Simulation summary

Cd₂F₆Hg (space group #71) by DD-r2SCANH with spin-orbit coupling → theoretical energy band gap 6.06 eV
LaRh3B2 (space group P6/mmm), (10-11) surface by r²SCAN → surface formation energy 1.47 J m-2
K2PdCl4 (space group P4/mmm) by HSE06 → theoretical lowest direct bandgap 3.12 eV [expt.: optical gap 1.83 eV (single crystal, 8 K, optical absorption)]
rhombohedral perovskite CsGeI₃ by HISS → band gap calculated with HISS 1.26 eV, theoretical Eg^dir − Eg (HISS) 0.00 eV [expt.: band gap 1.6 eV]
MoS2: monolayer MoS2 with 2 Ni and 1 Re added, and 1 Mo and 1 S removed, structure 61b495 by r²SCAN → E − E_initial -0.04 eV
BiCo₂O₆Rb (space group #148) by r²SCAN → E_form -1.32 eV/atom
face-centered cubic Pb by r²SCAN → magnetic moment 0.00 μB/atom
4H-SiC crystal grown in hydrogen (10^−4 bar, 2100 °C, anion share 1) with B incorporated at 10^18.35 cm⁻³ and then heat-treated at 1600 °C by VASP (PBEsol) (remark: hydrogen from H2 or its compound with the anion, whichever gives it the lower chemical potential) → log₁₀ of the valence-band hole concentration in cm⁻³ 17.69, acceptor ionization energy 0.160 eV, log₁₀ solid solubility (cm⁻³) 20.04, chemical potential excess over saturation -0.982 eV
TiGe3O8 (space group P-4m2), (001) surface, against: Si by band alignment (HSE06, as a correction to r2SCAN+rVV10) → HSE06 conduction band offset relative to silicon -0.47 eV, hole barrier Φh from Si at the HSE06 level 4.03 eV, lowest barrier to carrier injection from silicon with the HSE06 hybrid functional -0.47 eV
ClITl (110) surface (space group #139) by band alignment in G0W0 (on r2SCAN's bands) → ionisation potential of the most stable crystal face from one-shot GW 7.29 eV, E_vac − E_CBM (G_0W_0) 3.98 eV
Ac₃Sr (110) surface (space group #221) by PBE → surface formation energy 0.64 J m-2
Ba2Pt2SiI2 (space group I4/mmm) by r2SCAN+rVV10 → crystallographic density Dx 7.28 g/cm^3, decomposition energy ΔEd (compound minus competing phases) 157 meV/atom, cohesion energy 4.79 eV/atom, DOS at EF 0.22 per eV per atom
LaRhGe (space group P4/nmm) by r2SCAN+rVV10 → crystallographic density Dx 8.05 g/cm^3, decomposition energy ΔEd (compound minus competing phases) 54 meV/atom, cohesion energy 5.64 eV/atom, DOS at EF 0.55 per eV per atom
20 nm layer of Ga₁₇In₁₉N₃₆:Ca by VASP (PBE+U) → transition level referenced to the VBM 0.4944 eV, electron capture barrier 0.246 eV, log₁₀ τ_SRH -6.73 s, log10(IQE) at J = 10 A cm⁻² 1.74 %
CrGa₄HfV (space group #119) by r²SCAN → crystallographic density Dx 8.61 g/cm^3, decomposition energy ΔEd (compound minus competing phases) 42 meV/atom, cohesion energy 4.02 eV/atom, DOS at EF 0.68 per eV per atom
BPS₂Se₂ (space group #5) by GW (G₀W₀@r2SCAN) → theoretical energy band gap 2.97 eV
CF₂Y₂ (space group #164) by an optimally tuned hybrid (PBE-based) → tuned percentage of short-range HF exchange 15.0 %, mean-square spread of the Wannier orbital chosen for optimal tuning 3.22 Å²
PbSnTe₂ (space group #123) by r2SCAN+rVV10 → magnetic moment 0.00 μB/atom
GeSiZr (space group #63) by r²SCAN → crystallographic density Dx 6.06 g/cm^3, decomposition energy ΔEd (compound minus competing phases) 6 meV/atom, cohesion energy 5.39 eV/atom, DOS at EF 0.20 per eV per atom
Al₅La₄Ru₃ (010) surface (space group #38) by r²SCAN → surface formation energy 1.09 J m-2
NaO₄PTl₂ (space group #11) by r²SCAN → magnetic moment 0.00 μB/atom
AcPaO4 (space group R-3m) by r2SCAN, with faces that PET-OMat relaxed and DFT didn't → formation energy of a 5 nm nanoparticle (slabs relaxed with an MLIP only) -3.854 eV/atom
⅓ CN + ⅓ F + ⅓ P on Si(111) at −0.5% strain by VASP (PBE) → reaction energy for surface grafting -0.333 eV per site, ionisation energy 7.36 eV, vacuum level relative to the conduction band minimum 6.84 eV
PtRh2Te2 (space group Cmcm) by r²SCAN → mean atomic volume 18.6 Å³/atom